Simulation summary

| compound | symmetry | theory | remark | formation energy per atom [eV per atom] | experimental value |
|---|---|---|---|---|---|
| CaCu2SiSe2Te2 | C2, no. 5 | r²SCAN | - | -0.61 | - |
| SrZrAu2 | P4/mmm | LDA | - | -0.59 | - |
| Ag4Sn | I4/m | vdW-DF-cx | doubtful: it includes the strain energy of another functional's geometry | -0.02 | - |
| Bi3GaSe6 | R3m, no. 160 | LDA | - | -0.35 | - |
| NbPtS2Se2 | P-3m1, no. 164 | r2SCAN+SOC | doubtful: it includes the strain energy of another functional's geometry | -0.77 | - |
| Ta2Mo2CN | Imm2, no. 44 | r2SCAN+SOC | - | -0.50 | - |
| ScSeF | P4/nmm, no. 129 | r²SCAN | - | -2.86 | - |
| AgCu2Ga | P-6m2, no. 187 | PBEsol | - | 0.01 | - |
| Cs2ScAlTe4 | C2, no. 5 | LDA | - | -1.05 | - |
| CaBi2O4 | R-3m, no. 166 | r²SCAN | doubtful: it includes the strain energy of another functional's geometry | -1.81 | - |
| ordered Ta0.5Nb0.5Ni2Al3 | I4/mmm, no. 139 | optPBE-vdW | - | -0.54 | - |
| ordered LuIn1.5Ga1.5N4 | P3m1, no. 156 | PBEsol | - | -0.55 | - |
| ZrAu2 | I4/mmm, no. 139 | WC | - | -0.62 | - |
| CsBaCl3 | P4/mbm, no. 127 | rSCAN | doubtful: it includes the strain energy of another functional's geometry | -2.58 | - |
| InGaO3 | R32, no. 155 | vdW-DF | doubtful: it includes the strain energy of another functional's geometry | -1.74 | - |
| Zn4SnGe3N8 | P1 | r²SCAN | - | -0.26 | - |
| Mg3Au4Sn | Im-3m | OFR2 | doubtful: it includes the strain energy of another functional's geometry | -0.41 | - |
| Ba2LaRuO6 | R-3, no. 148 | r²SCAN | not the ground state | -2.65 | - |
| La3CoSn | Pm-3m, no. 221 | OFR2 | - | -0.51 | - |
| CdPb4Te5 | I4/mmm, no. 139 | PBEsol | - | -0.34 | - |
| ordered Hf0.5Ti0.5Ni2 | F-43m, no. 216 | PBEsol | - | -0.45 | - |
| Ge3SnSeTe3 | P4/mmm | SCAN | doubtful: it includes the strain energy of another functional's geometry | -0.06 | - |
| LaNiGe2Sn | I4mm, no. 107 | PBEsol | - | -0.61 | - |
| CdHg2Zn3S6 | P3m1, no. 156 | TM | - | -0.49 | - |
| Co2NiCdN | P4/mmm | r²SCAN | - | 0.01 | - |
| La6Al3Ga2Ge | C2, no. 5 | r²SCAN | - | -0.62 | - |
| WAlSe4 | Cmmm | SevenNet-l3i5 (machine-learned potential) | - | -0.31 | - |
| CaBi2S4 | R-3m, no. 166 | r2SCAN+rVV10+SOC | - | -0.97 | - |
| Ta2Ru3IrAl2 | P4mm | BLYP | doubtful: it includes the strain energy of another functional's geometry | -0.62 | - |
| Hf2TiV3In2C2 | Fmmm, no. 69 | vdW-DF2 | - | -0.23 | - |
| lithium aluminate | I-42d, no. 122 | PBEsol | - | -2.74 | LiAlO2 (P41212): formation enthalpy = -1190 kJ/mol (298 K, Kubaschewski's thermochemical tables) |
| Mg2ScAl | P4/mmm, no. 123 | HSE06 | - | -0.22 | - |